Computed values

Compound; Space group; Case; Functional; Remark; Result; measured
GaAl5P6; C222, no. 21; -; r²SCAN; -; "lattice constant a 5.469 Å; lattice constant b 16.41 Å; lattice constant c 5.469 Å; density 2.643 g/cm³; mean distance to the nearest neighbour 2.367 Å"; -
LaNiAl4Ge2; R-3m, no. 166; +1% (0001) biaxial strain; MACE-MPA-0 (machine-learned potential); -; lowest optical phonon at the zone centre (negative if imaginary) 63.64 cm⁻¹; -
MnGaSi; I4/mmm; +2% biaxial strain in the (001) plane; SevenNet-0 (machine-learned potential); -; volume 14 Å³/atom; -
Li2SnS3; Imm2, no. 44; -; PBEsol; -; bulk modulus 34 GPa; -
RbVCl3; P63/mmc, no. 194; -; HSE03; "not the ground state; doubtful: it relaxed to a cell whose proportions differ from the given one's by over 8%"; volume 27 Å³/atom; volume 25.77 Å³/atom (diffraction)
NbCd3; Pm-3m, no. 221; -; r²SCAN; -; volume 20 Å³/atom; volume 18.72 Å³/atom (diffraction)
BaZnO2; Cmcm; +2% biaxial strain in the (010) plane; r²SCAN; -; "lattice constant a 3.549 Å; lattice constant b 11.82 Å; lattice constant c 6.073 Å; density 6.119 g/cm³; mean distance to the nearest neighbour 2.189 Å; shortest distance from O to its first shell of neighbours 1.979 Å"; -
BaCaMgTe3; Cmcm, no. 63; (100)-plane biaxial strain: +3%, cell clamped out of plane; PBEsol; -; theoretical smallest direct gap 1.589 eV; -
BaSrPtBr; P21/m, no. 11; -; MACE-MPA-0 (machine-learned potential); -; energy of formation -1.3 eV/atom; -
HfZrAg; I4mm; -; PBEsol; -; "resistivity times mean free path, ρλ (mean over directions) 17.56 10⁻¹⁶ Ω m²; resistivity times mean free path, ρλ (in the basal plane) 19.15 10⁻¹⁶ Ω m²; resistivity times mean free path, ρλ (along c) 15.05 10⁻¹⁶ Ω m²; Poisson's ratio (Hill average) 0.317; longitudinal speed of sound in a polycrystal 4.229 km/s; transverse speed of sound in a polycrystal 2.188 km/s"; -
CuSn2; Fm-3m, no. 225; -; r2SCAN+rVV10; -; energy of formation 0.1 eV/atom; -
SrCaSi; P42/mmc; -; HSE06; -; theoretical smallest direct gap 0.630 eV; -
K3AgO2; Ibam, no. 72; -; r²SCAN; without LO-TO splitting; top optical phonon 435 cm-1; -
MgP2; Pna21; -; PET-OMat-S+D3(BJ) (machine-learned potential); -; "lowest optical phonon at the zone centre (negative if imaginary) 59.75 cm⁻¹; mean lattice thermal conductivity at 300 K 7.578 W/(m K); mean lattice thermal conductivity at 300 K with a single isotope of each element 7.636 W/(m K)"; -
Ti2ZnN; P63/mmc; +2.4% uniaxial strain along [1-100], other dimensions held; LDA; -; density of states within about 0.2 eV of the Fermi level 0.540 states/eV per atom; -
PtSSe; C2/m, no. 12; +1.2% (100) biaxial strain; vdW-DF-cx; -; "energy relative to the unstrained cell 3.331 meV/atom; mean in-plane stress, positive in tension 2.140 GPa"; -